First-principles data

MgAgAs-type TiPtGe (under 3 GPa) was studied in r2SCAN-L, where its volume equals 17 Å³ per atom.

LaAuTe₂ (#58) was studied in SevenNet-l3i5 (machine-learned potential) (remark: doubtful: it relaxed to a cell whose proportions differ from the given one's by over 8%), where its volume equals 36 Å³ per atom.

Within r2SCAN+D3(BJ), ordered Sn₀.₅Ge₀.₅AsSe (#52) (remark: doubtful) is found to have a mean electron mass of 0.46 electron masses.

Within revTPSS, TaFeNiAl (#216) (with the lattice vectors of TaFeIrAl) is found to have a density of states within about 0.2 eV of the Fermi level of 0.469 states/eV per atom, a mean Fermi velocity of 2.513 10⁵ m/s, a spin polarisation near the Fermi level of 26.09 % and a largest spin moment on one atom of 1.342 μB.

Within r2SCAN+SOC, Mg₄Ag₃Ga (#123) is found to have a volume of 18 Å³ per atom.

Ga₂Al₂PN₃ (#156) was studied in PBEsol, where its bulk modulus equals 146 GPa.

Within r2SCAN, B20 RuGe (ε_[110] = -1%, uniaxial) is found to have a lowest optical phonon at the zone centre (negative if imaginary) of 119.7 cm⁻¹.

Within r2SCAN, IrPt3 (Cmmm) is found to have an electron-phonon coupling constant λ of 0.564 and an electrons' mean free path at 300 K of 3.990 nm.

Nb₃Co₄Zn (#166) (with the lattice vectors of Cr₃Co₄Zn) was studied in r2SCAN (remark: without LO-TO splitting), where its top optical phonon equals 337 cm⁻¹.

NaCuAl₂Se₄ (#82) was studied in HSE06, where its theoretical smallest direct gap equals 2.680 eV.

Within WC, Ti₂BTe (#166) (with the lattice vectors of Hf₂BTe) is found to have a density of states within about 0.2 eV of the Fermi level of 0.786 states/eV per atom and a mean Fermi velocity of 2.811 10⁵ m/s.

Within r2SCAN, ordered HfSi₀.₅Ge₁.₅N₄ (#12) (remark: doubtful) is found to have an energy of formation of -0.6 eV per atom.

Ti₂ZrNi₄Sb₄ (#121) (+3% [100]/[001] shear strain) was studied in EV93, where its theoretical band gap equals 0.7 eV.

Measurements on unstrained BaMoO4 (I41/a) find a band gap of 4.43 eV (Urbach fit of absorption edge). tetragonal barium molybdate (under biaxial strain of -0.75% in the (001) plane) was studied in r2SCAN, where its theoretical smallest direct gap equals 4.528 eV.

B₂AsSb (#160) (ε_[11̄00] = +1.5%, uniaxial) was studied in r2SCAN, where its volume equals 16 Å³ per atom.

Within HSE06, Ti2TaW3 (Cmmm) is found to have a theoretical band gap of 0.0 eV.